Simulation summary

Q: What does rSCAN give for Ta4Nb2N3 [Cm] (remark: doubtful: it includes the strain energy of another functional's geometry)?
A: The formation energy is -1.08 eV/atom.

Task: estimate the rev-vdW-DF2 result for SnHg3Se3Te [P4mm].
Answer: density 8.716 g/cm³, mean distance to the nearest neighbour 2.849 Å, lattice constant a 4.171 Å, lattice constant c 11.88 Å and mean distance from the Hg site to its 3 nearest neighbours 2.917 Å

Q: What does HSE06@PBE give for perovskite barium stannate ((111) plane strained biaxially by +2%)?
A: The calculated smallest direct gap is 2.548 eV.
Measurements on unstrained BaSnO3 (cubic perovskite, Pm-3m) find a smallest direct gap of 3.1 eV (single crystal, optical transmission).

Task: estimate the HSE03 result for copper indium oxide [P4mm].
Answer: calculated band gap 0.00 eV

Task: estimate the DFT (PBEsol) result for Ga7AlP2As6 [R3] ((0001) plane strained biaxially by +1.2%).
Answer: strain normal to the (0001) plane -0.686 %

Q: What does DFT (PBEsol) give for KLiNb2O6 [C2]?
A: The volume is 13.8 Å³/atom.

Task: estimate the DFT (PBEsol) result for Sr2ZrSnO6 [I4/m] ((100) plane strained biaxially by -0.75%) (remark: doubtful).
Answer: mean electron effective mass 0.52 m_e

Task: estimate the TPSS result for ordered GaP0.25As0.75 [Pmm2].
Answer: calculated smallest direct gap 0.947 eV
In the lab, GaP0.25As0.75 (alloy, F-43m) shows a band gap of 1.72 eV (film, photoluminescence).

Task: estimate the HSE06@PBE result for beta-germanium nitride [P63/m] (-2% uniaxial strain parallel to [0001]).
Answer: calculated band gap 3.33 eV

Q: What does optB88-vdW give for vacancy-ordered double perovskite cesium hexachlorostannate?
A: The volume is 31.0 Å³/atom.
In experiments on it, the volume is 30.78 Å³/atom (diffraction).

Task: estimate the DFT (PBE) result for Fe2Co3Ni3 [Pmmm].
Answer: lattice constant a 3.527 Å, lattice constant b 3.565 Å, lattice constant c 7.038 Å, density 8.717 g/cm³, mean distance to the nearest neighbour 2.486 Å and shortest distance from Fe to its first shell of neighbours 2.485 Å

Task: estimate the DFT (PBE) result for TiMoCN [P3m1] (+1% uniaxial strain along [1-100]).
Answer: density of states within about 0.2 eV of the Fermi level 0.372 states/eV per atom, energy relative to the unstrained cell 1.393 meV/atom and uniaxial stress, positive in tension 4.486 GPa

Q: What does DFT-LDA give for BiPF10 [P-1]?
A: The mean electron effective mass is 1.67 m_e.

Q: What does vdW-DF-cx give for AgAuB2C2 [P-3m1]?
A: The density of states within about 0.2 eV of the Fermi level is 0.239 states/eV per atom.

Task: estimate the GFN1-xTB (tight binding) result for fcc palladium (at 7.5 GPa).
Answer: volume 15.1 Å³/atom
In the lab, Pd (Fm-3m) at ambient pressure shows a volume of 14.75 Å³/atom (diffraction).

Task: estimate the PET-OMAD-S (machine-learned potential) result for Hf2ZrTiSi4 [Pm] (-0.75% biaxial strain in the (100) plane).
Answer: volume 16.2 Å³/atom